Computed values

At the PET-OMat-S (machine-learned potential) level, Pt2NiGe3 (R3m) shows a polycrystalline shear modulus in the Voigt-Reuss-Hill approximation of 7.59 GPa, a Young's modulus (Voigt–Reuss–Hill average) of 22.30 GPa, a C11 of 135.0 GPa, a C12 of 112.5 GPa, a C13 of 115.2 GPa and a C33 of 137.2 GPa. At the HISS level, hcp argon (pressurized to 2 GPa) shows an effective mass of electrons of 0.52 m_e. Experimentally, Ar (solid, Fm-3m) at ambient pressure has an electron mass of 0.45 m_e (from Wannier series of CH3I impurity, impurity exciton spectra). At the B1WC level, Cu1 F6 Sr2 (Cmce, no. 64) ([100] axis strained uniaxially by +1%) shows a calculated band gap Eg of 4.40 eV. According to PBEsol+D3, naphthalene (C10H8) (pressurized to 1.5 GPa) has a calculated smallest direct gap of 3.022 eV. In experiments on C10H8 (P21/c) at ambient pressure, the band gap is 5.5 eV (upper end of the quoted range of measured gaps). At the DFT-r2SCAN level, elpasolite Cs2KCoF6 shows a net spin moment of 0.40 Bohr magnetons per atom. At the DFT (LDA) level, Ag2 Al5 Cu1 (Cmmm, no. 65) ((010) biaxial strain, ε = -1.5%) shows a N(E) within ~0.2 eV of EF of 0.332 states/eV per atom. At the HISS level, infinite-layer YNiO2 shows a N(E) within ~0.2 eV of EF of 0.049 states/eV per atom and a DOS spin polarization near EF of 73.96 %. According to TM, FeSi2 (I4/mmm) has a N(E) within ~0.2 eV of EF of 0.785 states/eV per atom, a Fermi velocity averaged over the Fermi surface of 2.695 10⁵ m/s, a DOS spin polarization near EF of -55.91 %, a highest spin magnetic moment among all atomic sites of 0.698 μ_B and an energy relative to the Cmce phase of 230.1 meV per atom. At the mBEEF level, N2 Nb1 Ti1 (P4/mmm, no. 123) (+1.6% biaxial (001) strain at constant perpendicular cell length) (remark: doubtful) shows a total energy per atom referenced to zero strain of 10.82 meV per atom. According to MACE-MPA-0 (machine-learned potential), Cl1 Co1 O6 Rb1 (P312, no. 149) has a lowest zone-center optical phonon frequency (negative if imaginary) of 68.92 cm⁻¹. At the DFT-PBEsol level, Co1 Fe2 Mn1 Ni2 (P2/m, no. 10) shows a net spin moment of 1.16 Bohr magnetons per atom. At the DFT-r2SCAN level, Au2 Ga5 In1 Sr2 (C2, no. 5) (same cell size and shape as Sr2Zn2InGa5) shows a ⟨dNN⟩ of 2.728 Å and a mean Au-site bond distance (CN = 5) of 2.628 Å. According to r²SCAN+rVV10, C18H10S4 (P-1, no. 2) (pressurized to 2 GPa) has an effective mass of electrons of 0.98 m_e. According to SevenNet-0 (machine-learned potential), Ta3Nb4 (R3m) has a cell volume per atom of 18.3 A^3/atom. According to SevenNet-0 (machine-learned potential), Al2 As3 In3 N2 (R3m, no. 160) ((0001) biaxial strain, ε = +1.2%) has a total energy per atom referenced to zero strain of 2.236 meV per atom and an avg. in-plane stress (+ = tension) of 1.391 GPa. At the DFT-r2SCAN level, B6 La1 Pt12 (R-3m, no. 166) shows a N(E) within ~0.4 eV of EF of 0.328 states/eV per atom. According to HSE03, ZrNi4Sb (F-43m) (+2.4% biaxial strain in the (001) plane, other dimensions held) has a net spin moment of 0.21 Bohr magnetons per atom. At the optB88-vdW level, Hf1 In2 Rh4 Si1 (P4/mmm, no. 123) shows a N(E) within ~0.2 eV of EF of 0.498 states/eV per atom. At the rVV10 level, alpha-perfluoromethane (C2/c, no. 15) (pressurized to 3 GPa) shows a cell volume per atom of 10.6 A^3/atom. Experiment gives CF4 (C2/c) at ambient pressure a volume of 13.32 Å³/atom (diffraction). At the DFT-PBEsol level, Li1 O6 Os1 Sc2 (P21/c, no. 14) ((001) biaxial strain, ε = +0.5%) shows a calculated band gap Eg of 0.00 eV. According to r²SCAN-L, ordered Sn0.125Ge0.125Si0.75 (I-4, no. 82) ((100) biaxial strain, ε = +2.4%) has an effective mass of electrons of 0.28 m_e. At the PET-OMat-S (machine-learned potential) level, Ti2SiMoC4 (C2/m) shows a lowest zone-center optical phonon frequency (negative if imaginary) of -29.00 cm⁻¹. According to DFT-PBEsol, Ga1 O3 Sb1 (Pnma, no. 62) (same cell size and shape as SbInO3) has a calculated band gap Eg of 2.10 eV. At the DFT-PBEsol level, TiMoCN (R3m) shows a N(E) within ~0.2 eV of EF of 0.384 states/eV per atom and a Fermi velocity averaged over the Fermi surface of 5.389 10⁵ m/s. At the MACE-MPA-0 (machine-learned potential) level, Nb1 S3 Se5 Sn3 (P3m1, no. 156) (remark: doubtful: it includes the strain energy of another functional's geometry) shows a formation energy per atom of -0.45 eV atom⁻¹. According to DFT-PBEsol, Cu3 Hg4 Pt1 (Pmmm, no. 47) has a formation energy per atom of 0.08 eV atom⁻¹. At the DFT-PBEsol level, WAlO4 (Cmmm) (-1.5% uniaxial strain along [010]) shows a cell volume per atom of 9.8 A^3/atom. Experimentally, unstrained WAlO4 (C2/m) has a volume of 9.78 Å³/atom (diffraction). According to vdW-DF-C09, Hf2NbMn3 (R-3m) has a N(E) within ~0.2 eV of EF of 0.906 states/eV per atom, a DOS spin polarization near EF of 16.72 % and a highest spin magnetic moment among all atomic sites of 1.225 μ_B. At the DFT (LDA) level, tetragonal BiOBr (P4/nmm) (-3% biaxial strain in the (001) plane) shows a calculated band gap Eg of 2.45 eV. In experiments on unstrained BiOBr (tetragonal layered BiOBr, P4/nmm), the band gap is 2.79 eV (powder, UV-visible diffuse reflectance). At the PET-OMat-S (machine-learned potential) level, Al8P5As3 (Amm2) shows a polycrystalline shear modulus in the Voigt-Reuss-Hill approximation of 43.61 GPa, a Young's modulus (Voigt–Reuss–Hill average) of 109.9 GPa, a Hill-averaged Poisson ratio of 0.260, an empirical Vickers hardness estimate of 6.585 GPa, a polycrystalline longitudinal sound velocity of 6.887 km/s and a transverse wave speed cT in a polycrystalline solid of 3.925 km/s. According to DFT-HSE06, CsY2TlTe4 (P-6m2) (+1.2% biaxial strain in the (0001) plane) has a calculated smallest direct gap of 2.601 eV, a directionally averaged hole effective mass (harmonic mean) of 0.602 m_e, a total energy per atom referenced to zero strain of 1.797 meV per atom and an avg. in-plane stress (+ = tension) of 0.657 GPa. At the DFT-r2SCAN level, ordered Sr0.2Ca0.8Ag (P4/mmm, no. 123) (+1% biaxial (001) strain at constant perpendicular cell length) shows a total energy per atom referenced to zero strain of 1.524 meV per atom and an avg. in-plane stress (+ = tension) of 0.887 GPa.